BiSO (I4/mmm), (100) surface, 7.8 Å film by MACE-MPA-0 (machine-learned potential) → surface energy per unit area 0.44 J/m²
Nb3TaHf4N8 (Pm), neutral vacancy on the Hf sublattice (site 2 of 4), 32-atom supercell, elemental reference states by DFT-HSE06 (remark: doubtful: it includes the strain energy of another functional's geometry) → defect formation enthalpy ΔH_f 3.95 eV
Fe15Co (Pm-3m), neutral Fe vacancy (site 3 of 4), 32-atom cell by SOGGA → electronic density of states near the Fermi level (within about 0.4 eV) 0.976 states/eV per atom, spin polarisation of the electronic states near the Fermi level 22.90 %, total magnetic moment per cell 67.4 Bohr magnetons, maximum site-projected spin moment 2.357 Bohr magnetons
Hg2NiTeO6 (R-3), Al substituting for Hg, 1 in 8 by N12-SX (remark: not the ground state; doubtful: the moment doesn't fit the electron count, so bands are partly filled on this k-mesh) → theoretical max. energy gap near E_F 1.584 eV, theoretical HOMO-LUMO energy gap ΔE_HL 0.000 eV, total magnetic moment per cell 7.25 Bohr magnetons, maximum site-projected spin moment 1.714 Bohr magnetons
WRuO5 (110) (Pmma), 4.0 Å thin film by DFT-HSE06 → work function 5.51 eV
ZrNbNi2Ge4 (P4mm), neutral Ni vacancy, 32-atom cell by r2SCAN+rVV10 → electronic density of states near the Fermi level (within about 0.4 eV) 0.477 states/eV per atom, spin polarisation of the electronic states near the Fermi level -8.11 %, total magnetic moment per cell 2.956 Bohr magnetons, maximum site-projected spin moment 0.525 Bohr magnetons
CoFe4Mn (11-20) (P3m1), 3.6 Å thin film by DFT-HSE06 (remark: doubtful: a missing or small moment may come from starting with too little spin, or none) → work function 4.25 eV
CuRhSe4 (100) (P2/m), 14.4 Å thin film by DFT-HSE06 → electronic density of states near the Fermi level (within about 0.2 eV) 0.431 states/eV per atom
ZnRh4La2Ge3 (C222), substitutional As on the Ge site (4-fold site), 1/9 substitution by SevenNet-l3i5 (machine-learned potential) → substitution energy E_sub -0.17 eV
AlNi5 (Pmmn) by HSEsol → electronic density of states near the Fermi level (within about 0.4 eV) 0.399 states/eV per atom, spin polarisation of the electronic states near the Fermi level -31.96 %, maximum site-projected spin moment 0.783 Bohr magnetons
Zn2Ag2Sr (P4/nmm) by PET-OMat-S (machine-learned potential) → c44 14.13 GPa, polycrystalline Poisson's ratio ν (Hill average) 0.398, longitudinal acoustic velocity (polycrystalline average) 3.151 km/s, aggregate shear-wave velocity V_S 1.296 km/s, θ_D from the mean sound velocity 154.6 K
In7Au2Sr3 (100) (C2/m), 15.0 Å thin film by DFT-HSE06 → theoretical bandgap energy 0.00 eV
Co4Cr5Mn3Ge4 (P-43m) by LDA (VWN) (remark: doubtful: it includes the strain energy of another functional's geometry) → mixing energy relative to Cr2CoGe and Mn2CoGe in the F-43m structure -20.14 meV atom⁻¹
Bi3AsSe2 (010) (C2/c), 20.7 Å thin film by DFT-r2SCAN → work function 3.79 eV
Y2C electride (R-3m) by DFT (LDA) → volume 21.7 A^3/atom; vs lab value: volume 22.71 Å³/atom (diffraction)
MgTiTa2O8 (C2), neutral Ti-on-Ta antisite (8-fold site), 24-atom cell, from the pure elements by DFT-r2SCAN → defect formation enthalpy ΔH_f 2.68 eV
Ru2LaSb2 (Cmme), substitutional Mn on the Ru site (5-fold site), 1/12 substitution by DFT-PBEsol → substitution energy E_sub 0.67 eV
FeRh2Se4 (P-1), Al substituting for Fe, 1 in 4 by DFT (LDA) (remark: doubtful: the moment doesn't fit the electron count, so bands are partly filled on this k-mesh) → total magnetic moment per cell 3.355 Bohr magnetons, maximum site-projected spin moment 2.916 Bohr magnetons
GaKPo2 (I4/mcm), substitutional Ge on the Ga site, 1/8 substitution by DFT-PBEsol (remark: doubtful) → total magnetic moment per cell 0.426 Bohr magnetons, maximum site-projected spin moment 0.038 Bohr magnetons
Sn4CdTe5 (110) (I4), 13.9 Å thin film by DFT-HSE06 → theoretical bandgap energy 0.46 eV
NaK2BP2 (C2/m), neutral vacancy on the K sublattice (8-fold site), 36-atom simulation cell by r2SCAN+rVV10 (remark: doubtful) → total magnetic moment per cell 0.255 Bohr magnetons, maximum site-projected spin moment 0.028 Bohr magnetons
AgNiMg2 (Fm-3m), neutral vacancy on the Ni sublattice, 32-atom simulation cell by DFT (LDA) → electronic density of states near the Fermi level (within about 0.4 eV) 0.397 states/eV per atom
anatase TiO2 (I41/amd), La substituting for Ti, 1 in 10 by r2SCAN+rVV10 → substitution energy E_sub 3.77 eV
V3Cr3Ge2 (R32), (10-10) surface, 7.5 Å film by DFT-HSE06 → work function 4.26 eV
Ga8Te3SeS4 (P1), neutral Te interstitial, 32-atom supercell, elemental reference states by HSE06+D3(BJ) (remark: doubtful: it includes the strain energy of another functional's geometry) → defect formation enthalpy ΔH_f 1.73 eV
RuNi5 (Pmmn) by DFT-r2SCAN → formation enthalpy 0.06 eV/atom
boron monoselenide (BSe), neutral vacancy on the Se sublattice in a sheet, 36-atom simulation cell by DFT-PBEsol → ionization potential (IP) 4.60 eV
TiErSi (001) (P4/nmm), 7.5 Å thin film by DFT-PBEsol → mean NN distance 2.744 Å, geometric slab thickness excluding atomic radii 5.105 Å, shortest interatomic distance 2.653 Å
AlGaRu2Ta2 (Amm2) by DFT-r2SCAN → electronic density of states near the Fermi level (within about 0.4 eV) 0.572 states/eV per atom
AlCoMn2 (F-43m), substitutional Ge on the Mn site (next to 4 Co and 4 Mn), 1/16 substitution by PBEsol+DMFT → maximum dynamically screened moment of a d shell in the paramagnetic state 3.243 Bohr magnetons, largest instantaneous d-electron local moment 3.478 Bohr magnetons
InCdLiTeSe2 (P1) by MACE-MPA-0 (machine-learned potential) → aggregate shear-wave velocity V_S 1.690 km/s, θ_D from the mean sound velocity 180.9 K
WMo3Se4S4 (Cm) by MACE-MPA-0+D3(BJ) (machine-learned potential) → mixing energy relative to Mo3WS8 and Mo3WSe8 in the Imm2 structure 13.71 meV atom⁻¹